Calculated properties

DFT-PBE predicts that NbVMn (space group Imma, #74) has a magnetic moment of 0.19 μB/atom.

PET-MAD-S 1.6 (machine-learned potential) gives Sc2GaAlN4 (space group Imm2) a bulk modulus of 208 GPa.

As measured, LiAlH4 (P21/c) has a volume of 11.47 Å³/atom (diffraction). PET-MAD-S 1.6 (machine-learned potential) gives lithium aluminum hydride (LiAlH4) (space group I4_1/a, #88) a volume of 8.9 Å³/atom.

DFT-PBE gives CePbIn2O6 (space group R32) a volume of 14.4 Å³/atom.